HSE06 hybrid DFT gives Ag2Pd3Zn in P4/mmm a V/N of 15.6 Å³ per atom.
WC gives BaAg2Ga2 in I4/mmm, No. 139 a V/N of 22.9 Å³ per atom.
DFT (PBEsol) predicts that Al3PSb2 in P3m1 has a V/N of 26.1 Å³ per atom.
HSE06 hybrid DFT predicts that SiSe2 in P41212 (remark: doubtful) has a V/N of 21.9 Å³ per atom. When SiSe2 (Ibam) is measured, the volume is 28.28 Å³/atom (diffraction).
DFT (PBEsol) gives Hg2Ge2Bi3As in C2, No. 5 a V/N of 30.6 Å³ per atom.
optB88-vdW predicts that CuSn2GaO4 in C2/m, No. 12 (uniaxially strained by +3% along [001]) has a V/N of 15.3 Å³ per atom.
r2SCAN meta-GGA gives ScGaAl2N4 in R3m, No. 160 (ε_biax = +0.75% in the (0001) plane) a V/N of 11.8 Å³ per atom.
DFT (PBEsol) predicts that Lu2In3Ga3N8 in P3m1 has a V/N of 14.1 Å³ per atom.
r2SCAN+D3(BJ) gives HfS3 in P21/m a V/N of 20.4 Å³ per atom.
HSE06 hybrid DFT gives ScInN2 in Cm a V/N of 14.8 Å³ per atom.
MS0 predicts that CsLaSe2 in P-3m1, No. 164 has a V/N of 37.0 Å³ per atom.
GFN1-xTB (tight binding) predicts that GaN in P42/mnm has a V/N of 13.6 Å³ per atom. When GaN (P63mc) is measured, the volume is 11.52 Å³/atom (diffraction).
optB88-vdW gives SiCN2 in Pmn21, No. 31 (ε_biax = +3% in the (001) plane) a V/N of 9.4 Å³ per atom.
optB88-vdW predicts that LiMg3La2Pd4 in C222, No. 21 has a V/N of 21.2 Å³ per atom.
SevenNet-l3i5 (machine-learned potential) predicts that Ti2WNi in P4/mmm, No. 123 has a V/N of 14.8 Å³ per atom.
TM gives TiNbMoCu in F-43m a V/N of 15.4 Å³ per atom.
DFT (PBEsol) predicts that argentic fluoride in P21/c, No. 14 (ε_biax = -0.5% in the (001) plane) has a V/N of 14.9 Å³ per atom. When unstrained AgF2 (Pbca) is measured, the volume is 13.80 Å³/atom (diffraction).
DFT (PBEsol) gives RbZn4P2As in P4/mmm a V/N of 20.7 Å³ per atom.
MS-PBEl predicts that Rb2ZnF6 in Fm-3m, No. 225 has a V/N of 19.0 Å³ per atom.
HSE06 hybrid DFT gives CsKPdGe2 in P-6m2, No. 187 a V/N of 43.5 Å³ per atom.
PET-OMAD-S (machine-learned potential) predicts that Na2Ga2S3Se in C2, No. 5 has a V/N of 23.4 Å³ per atom.
optB88-vdW predicts that SnSiO4 in P63 has a V/N of 19.0 Å³ per atom.
r2SCAN meta-GGA predicts that Mg2ZnN2 in I4/mmm (-1% uniaxial strain along [100]) has a V/N of 11.7 Å³ per atom.
r2SCAN meta-GGA gives Li6AsBi in P-6m2, No. 187 a V/N of 18.4 Å³ per atom.
r2SCAN+rVV10 gives HfTa3Ga4Sb4 in I4mm, No. 107 a V/N of 19.3 Å³ per atom.
DFT (PBEsol) predicts that Sr2CuO2I in R-3m, No. 166 has a V/N of 23.4 Å³ per atom.
AM05 gives Ti4SnPN2 in P-6m2, No. 187 a V/N of 12.9 Å³ per atom.
DFT-LDA gives MgNi2Al in P4/mmm, No. 123 (uniaxially strained by +1.5% along [110]) a V/N of 12.3 Å³ per atom.
DFT (PBEsol) gives MgZnZr2Rh2 in Imma, No. 74 a V/N of 16.7 Å³ per atom.
DFT-LDA gives PtS2 in P63mc a V/N of 17.9 Å³ per atom. Measurements on PtS2 (P-3m1) find a volume of 18.26 Å³/atom (diffraction).
OFR2 gives dititanium nitride in R-3m, No. 166 a V/N of 12.3 Å³ per atom. In the lab, Ti2N (I41/amd) shows a volume of 12.58 Å³/atom (diffraction).
r2SCAN meta-GGA gives KInRuH6 in P312, No. 149 a V/N of 12.9 Å³ per atom.